First-principles data

cubic perovskite yttrium orthoaluminate, at 15 GPa | MACE-MPA-0+D3(BJ) (machine-learned potential) | volume per atom 9.4 Å^3/atom [experimental value: YAlO3 (P63/mmc) at ambient pressure: volume 12.34 Å³/atom (diffraction)]
GeSiO4 (space group Cmmm), +0.5% uniaxial strain along [100] | GW (G₀W₀@PBE) | calculated band-gap energy 5.02 eV
PZO (space group Amm2), +1.6% biaxial strain in the (010) plane | DFT (LDA) | calculated band-gap energy 2.55 eV
Al2PAs (space group R3m), +3% uniaxial strain along [0001], other dimensions held | DFT (PBE) | calculated band-gap energy 1.35 eV
BaPbRu2O6 (space group P4/mmm) | DFT (r2SCAN) (remark: doubtful) | DOS within ~0.2 eV of EF 0.269 states/eV per atom | largest atomic spin magnetic moment 1.456 μ_B
tungsten disulphide, two-dimensional crystal | hybrid DFT (HSE06) | VBM depth below vacuum 6.05 eV
PbHgSeTe (space group P63mc) | GW (G₀W₀@PBE) | calculated minimum direct band gap 0.885 eV
NaGaSe2 (space group I4/mcm) | MACE-MPA-0 (machine-learned potential) | volume per atom 24.3 Å^3/atom
WMoSi4 (space group C2/m), +2% biaxial strain in the (001) plane, other dimensions held | PET-OMAD-S (machine-learned potential) | strain energy 16.23 meV/atom | avg. in-plane stress (+ = tension) 9.441 GPa
La4N2Se3 (space group Pnnm) | DFT (PBE) | ρ 5.755 g cm⁻³ | average nearest-neighbor distance 2.626 Å | unit-cell edge length a 7.196 Å | lattice constant b 15.94 Å | lattice parameter c 4.127 Å | d_avg (Se site to first-shell neighbours) 3.111 Å
hafnia (space group P42/nmc) | DFT (PBEsol) | Hill-averaged shear modulus GH 77.93 GPa | Young's modulus (Voigt–Reuss–Hill average) 207.8 GPa | C11 402.4 GPa | C12 244.9 GPa | C13 70.79 GPa [experimental value: HfO2 (P21/c): shear modulus 109.2 GPa (powder, sonic resonance at room temperature); HfO2 (monoclinic, P21/c): Young's modulus 240 GPa (298 K)]
Sr2SnTiO6 (space group P4/mmm) | DFT (PBEsol) | C33 316.9 GPa | C44 95.26 GPa
AlBNP (space group P-6m2), -1% biaxial strain in the (0001) plane | PET-OMat-S+D3(BJ) (machine-learned potential) | volume per atom 13.8 Å^3/atom
HfTi3Si2Ge2 (space group Pm), +1% uniaxial strain along [100] | PET-OMAD-S (machine-learned potential) | strain energy 1.174 meV/atom | σ_uniaxial (tensile > 0) 2.361 GPa
NbTiN2 (space group P4/mmm), +2% biaxial strain in the (100) plane | DFT (PBEsol) | volume per atom 10.2 Å^3/atom
Mo2S3Se (space group Pmn21) | MACE-MPA-0+D3(BJ) (machine-learned potential) | volume per atom 18.3 Å^3/atom